DFT results

Compound & Space group & Case & Method & Average volume per atom [Å^3/atom] & experiment \\
\hline
NaGaIn2Cl6 & R-3 & - & PBEsol & 25.4 & - \\
BaGa2O4 & I41/a & - & r2SCAN & 14.0 & - \\
Rb2CsKAg4S4 & C2/m & +2% biaxial strain in the (100) plane & HSE06 & 28.5 & - \\
tetragonal NiPtAl$_{2}$ & P4/mmm & ε_[001] = +1.6%, uniaxial & rVV10 & 13.8 & - \\
SiC & Imm2 & +1.5% biaxial strain in the (001) plane & GFN1-xTB (tight binding) & 12.4 & unstrained SiC (R3m): volume 10.35 Å³/atom (diffraction) \\
orthorhombic TaNb$_{3}$V$_{4}$Al$_{4}$ & Pmm2 & - & BEEF-vdW & 15.7 & - \\
Hf4InGaO2 & P-6m2 & - & r2SCAN+D3(BJ) & 15.7 & - \\
triclinic TeS & P1 & -2% isotropic strain within the (001) plane & optPBE-vdW & 29.1 & - \\